We ran HSE on wurtzite-stannite MgCu2SiSe4 (-0.5% strain applied along the [010] axis) and found that its calculated band gap is 2.2 eV.
When Cs2CrClBr5 (space group I4mm) (+2.4% biaxial strain in the (001) plane) is calculated with HSE, the calculated band gap is 0.0 eV.
We ran r²SCAN on rhombohedral Pb4MgS2Se3 (space group R-3m) and found that its calculated band gap is 0.7 eV.
We ran r²SCAN on monoclinic Ni2AgS4 (space group P2/m) ((001) biaxial strain, ε = -2.4%) and found that its calculated band gap is 0.0 eV.
We ran HSE on Ti4TaCrB4 (space group P3m1) (on the lattice of Ti4TaCrC4) and found that its calculated band gap is 0.0 eV.
We ran r²SCAN on tetragonal V2NbGa2 (space group P4/mbm) (under uniaxial strain of -2.4% in the [110] direction, other dimensions fixed) and found that its calculated band gap is 0.0 eV.
When tetragonal Pb4SSe2Te (space group I-4m2) is calculated with TPSS, the calculated band gap is 0.2 eV.
When rhombohedral CrB2 (space group R-3m) ((10-10) biaxial strain, ε = +1.2%) is calculated with HSE, the calculated band gap is 0.0 eV. Experiment gives unstrained CrB2 (P6/mmm) a band gap of 0 eV (a metal, no gap).
When tetragonal Ti2Cu3 (space group P4/nmm) ((001) biaxial strain, ε = +2.4%) is calculated with PBEsol+DMFT, the calculated band gap is 0.0 eV.
We ran rVV10 on monoclinic WSnS4 (space group Cm) and found that its calculated band gap is 0.0 eV.
We ran HSE on Ga3Al2As5 (space group I-4m2) (-1% biaxial strain in the (001) plane) (remark: doubtful: the k-mesh, or the interpolation on it, may be too coarse) and found that its calculated band gap is 2.0 eV. Experimentally, Al0.40Ga0.60As (alloy, F-43m) has a band gap of 1.92 eV (film, 296 K, band-edge photoluminescence peak energy, composition by AES).
When Mg4Rh2NiAu (space group R-3m) is calculated with GGA-PBEsol, the calculated band gap is 0.0 eV.